According to HSE06 hybrid DFT, Al2CO [P-4m2] has a calculated smallest direct gap of 2.333 eV.
According to HSE12, LiBaN [Pnma] has a calculated smallest direct gap of 1.585 eV.
According to HLE17, SrZnSbH [P3m1] has a calculated smallest direct gap of 1.677 eV.
According to HSE06 hybrid DFT, Mg2HgCd2S5 [I-4m2] (at 1.5 GPa) has a calculated smallest direct gap of 2.187 eV.
At the vdW-DF level, rhombohedral KNbO3 [R3m] (+1% biaxial strain in the (10-10) plane, other dimensions held) shows a calculated smallest direct gap of 3.381 eV.
In experiments on PbS0.5Se0.5 (alloy, Fm-3m), the band gap is 0.33 eV (300 K). At the HSE06 hybrid DFT level, ordered PbS₀.₅Se₀.₅ [I4₁/amd] shows a calculated smallest direct gap of 0.800 eV.
At the DSH level, CsYSe₂ [R3m] (in the CsScSe₂ lattice) shows a calculated smallest direct gap of 3.588 eV.
According to LDA (VWN), BeZn₃Te₄ [P4̄3m] has a calculated smallest direct gap of 1.535 eV.
At the r2SCAN meta-GGA level, ordered Cs₀.₅Rb₁.₅KAs [P3m1] (at a pressure of 2 GPa) shows a calculated smallest direct gap of 0.681 eV.
According to HSE06 hybrid DFT, ordered Hf₀.₅Zr₀.₅O₂ [P2₁/m] (in the HfTiO₄ lattice) has a calculated smallest direct gap of 6.398 eV.
At the M06 level, Sr₂CaO₃ [P3̄m1] ((0001) in-plane biaxial strain of -0.5%) shows a calculated smallest direct gap of 5.811 eV.
At the HSE06 hybrid DFT level, ordered Ga₀.₂In₀.₈As₀.₆P₀.₄ [R3m] (at a pressure of 3 GPa) shows a calculated smallest direct gap of 0.725 eV.
At the HISS level, Ga₇P₃As₄ [R3m] shows a calculated smallest direct gap of 2.045 eV.
At the TASK level, La₄N₂S₃ [C2/c] (-3% uniaxial strain parallel to [010]) shows a calculated smallest direct gap of 2.885 eV.
At the DD-RSH-CAM level, LiZn₂ScO₄ [I4̄2m] shows a calculated smallest direct gap of 6.250 eV.
According to WC, Be₂CuAlS₄ [I4̄2m] has a calculated smallest direct gap of 2.338 eV.